First-principles data

Formula, Space group, Case, Functional, Result, observed
TiMoSi4, C2/m, -, r2SCAN, density of electronic states g(E) within roughly 0.2 eV on either side of the Fermi level 0.305 states/eV per atom; Drude plasma energy ħω_p averaged over directions 4.804 eV; direction-averaged resistivity scaling figure of merit (ρ0λ) 14.18 10⁻¹⁶ Ω m², -
LaTi3, Cmmm, on the lattice of LaSc3, PBEsol, density of electronic states g(E) within roughly 0.2 eV on either side of the Fermi level 2.242 states/eV per atom; average Fermi velocity 2.012 10⁵ m/s; spin polarization near EF -0.44 %; largest atomic spin magnetic moment 0.476 Bohr magnetons; Drude plasma energy ħω_p averaged over directions 3.502 eV; direction-averaged resistivity scaling figure of merit (ρ0λ) 9.922 10⁻¹⁶ Ω m², -
PdCoO2 delafossite, -, at 2.5 GPa, r2SCAN, density of electronic states g(E) within roughly 0.2 eV on either side of the Fermi level 0.119 states/eV per atom; Drude plasma energy ħω_p averaged over directions 3.821 eV; ωp (basal plane) 4.676 eV; direction-averaged resistivity scaling figure of merit (ρ0λ) 23.13 10⁻¹⁶ Ω m²; ρ0λ within the basal plane 15.45 10⁻¹⁶ Ω m², "PdCoO2 (R-3m): plasma energy = 4.13 eV (in the basal plane, at 295 K, from the optical conductivity, on a single crystal)"
SrPd2In, P6_3/mmc, +0.5% uniaxial strain along [11-20], PBEsol, density of electronic states g(E) within roughly 0.2 eV on either side of the Fermi level 0.475 states/eV per atom; E_strained − E_unstrained 0.111 meV atom⁻¹; applied uniaxial stress (σ > 0 for tension) 0.397 GPa, -